Computed values

C12H12Br4CuN2 (P-1) by r2SCAN+D3(BJ) => lattice parameter a 6.757 Å, lattice parameter b 7.495 Å, c lattice constant 8.424 Å, density 2.516 g/cc, mean distance to the closest neighbouring atom 1.314 Å, minimum first-shell coordination distance d_min of Cu 2.417 Å [experiment: a = 6.244, b = 7.459, c = 9.59 Å (single crystal, 120 K, single-crystal X-ray diffraction, on the paper's own axes)]
InCd2SbO6 (R3), ε_[0001] = +1.5%, uniaxial by HSE06 hybrid DFT => lattice parameter a 5.525 Å, c lattice constant 14.37 Å, density 7.308 g/cc, mean distance to the closest neighbouring atom 2.055 Å, minimum first-shell coordination distance d_min of Sb 1.984 Å, first-shell Sb bond distance (max.) 2.013 Å [experiment: unstrained InCd2SbO6 (rhombohedral Mg3TeO6 type, R-3): density = 7.01 g/cm³ (X-ray density)]
C15 Cr2Ti, ε_[111] = +2.4%, uniaxial by r2SCAN meta-GGA => lattice parameter a 6.829 Å, density 6.338 g/cc, mean distance to the closest neighbouring atom 2.536 Å, minimum first-shell coordination distance d_min of Cr 2.389 Å, first-shell Cr bond distance (max.) 2.440 Å, strain averaged over the two transverse directions -0.745 % [experiment: unstrained Cr2Ti (C15 Cu2Mg type, Fd-3m): a = 6.943 Å (low-temperature phase)]
copper mercury titanium sulfide Cu2HgTiS4 (I-42m) by HSE06 hybrid DFT => lattice parameter a 5.515 Å, c lattice constant 10.73 Å, density 5.125 g/cc, mean distance to the closest neighbouring atom 2.324 Å, minimum first-shell coordination distance d_min of Hg 2.554 Å, first-shell Hg bond distance (max.) 2.554 Å
Te4As3PS2 (Cm) by rVV10 => lattice parameter a 19.61 Å, lattice parameter b 3.960 Å, c lattice constant 6.957 Å, density 5.145 g/cc, mean distance to the closest neighbouring atom 2.622 Å, conventional unit-cell parameter β 97.34 deg
Ca2LaInSi (I4mm), -1.5% biaxial strain in the (001) plane by r2SCAN meta-GGA => lattice parameter a 4.601 Å, c lattice constant 13.72 Å, density 4.138 g/cc, mean distance to the closest neighbouring atom 2.948 Å, minimum first-shell coordination distance d_min of In 2.616 Å, first-shell In bond distance (max.) 2.616 Å
Ga4Te2SeS (Pm), ε_[010] = +2%, uniaxial by HSE06+D3 => lattice parameter a 6.657 Å, lattice parameter b 3.978 Å, c lattice constant 8.488 Å, density 4.846 g/cc, mean distance to the closest neighbouring atom 2.466 Å, minimum first-shell coordination distance d_min of S 2.340 Å
C6H4Br2S (P2_1/c), 1.5 GPa by HSE06+D3 => lattice parameter a 9.466 Å, lattice parameter b 6.996 Å, c lattice constant 11.10 Å, density 2.583 g/cc, mean distance to the closest neighbouring atom 1.292 Å, minimum first-shell coordination distance d_min of C 1.078 Å [experiment: C6H4Br2S (P21/c): a = 9.684, b = 7.238, c = 11.484 Å (single crystal, 173 K, single-crystal X-ray diffraction, on the paper's own axes)]
hafnium zirconium sulfide HfZrS3 (C2/m), ε_[100] = +0.8%, uniaxial by r2SCAN meta-GGA => lattice parameter a 6.307 Å, lattice parameter b 10.79 Å, c lattice constant 6.300 Å, density 6.019 g/cc, mean distance to the closest neighbouring atom 2.523 Å, minimum first-shell coordination distance d_min of Zr 2.564 Å
iron bromide FeBr4 (I-42m) by r2SCAN+D3(BJ) => lattice parameter a 5.347 Å, c lattice constant 10.55 Å, density 4.133 g/cc, mean distance to the closest neighbouring atom 2.292 Å
intermetallic CaScAl6 (P4/mmm), under biaxial strain of +1.5% in the (001) plane by r2SCAN meta-GGA => lattice parameter a 4.246 Å, c lattice constant 8.295 Å, density 2.742 g/cc, mean distance to the closest neighbouring atom 2.940 Å, minimum first-shell coordination distance d_min of Sc 2.919 Å, first-shell Sc bond distance (max.) 3.002 Å
rubidium iron fluoride Rb2FeF5 (P4/mmm), ε_[001] = +3%, uniaxial by HSE06 hybrid DFT => lattice parameter a 6.253 Å, c lattice constant 4.085 Å, density 3.345 g/cc, mean distance to the closest neighbouring atom 2.203 Å, minimum first-shell coordination distance d_min of F 1.907 Å, first-shell F bond distance (max.) 2.042 Å
niobium boride Nb5B6 (Cmmm), ε_[010] = +1.5%, uniaxial by r2SCAN meta-GGA => lattice parameter a 3.147 Å, lattice parameter b 23.14 Å, c lattice constant 3.291 Å, density 7.338 g/cc, mean distance to the closest neighbouring atom 2.104 Å, minimum first-shell coordination distance d_min of B 1.834 Å
Cd2Mg2RbKCs2Sb4 (Fmm2), ε_[100] = +2.4%, uniaxial by HSE06 hybrid DFT => lattice parameter a 9.992 Å, lattice parameter b 9.756 Å, c lattice constant 17.71 Å, density 4.428 g/cc, mean distance to the closest neighbouring atom 3.213 Å, minimum first-shell coordination distance d_min of Rb 3.736 Å
yttrium tungsten oxide Y6WO12 (R-3), ε_[0001] = +1%, uniaxial by HSE06 hybrid DFT => lattice parameter a 9.717 Å, c lattice constant 9.400 Å, density 5.893 g/cc, mean distance to the closest neighbouring atom 2.088 Å, minimum first-shell coordination distance d_min of Y 2.179 Å, first-shell Y bond distance (max.) 2.687 Å [experiment: unstrained Y6WO12 (Fm-3m): density = 6000 kg/m³; unstrained Y6WO12 (R-3): a = 9.751, c = 9.332 Å (diffraction)]
Ti2S3Te (P3m1), 2 GPa by r2SCAN+D3(BJ) => lattice parameter a 3.449 Å, c lattice constant 11.65 Å, density 4.422 g/cc, mean distance to the closest neighbouring atom 2.460 Å, minimum first-shell coordination distance d_min of S 2.364 Å, first-shell S bond distance (max.) 2.427 Å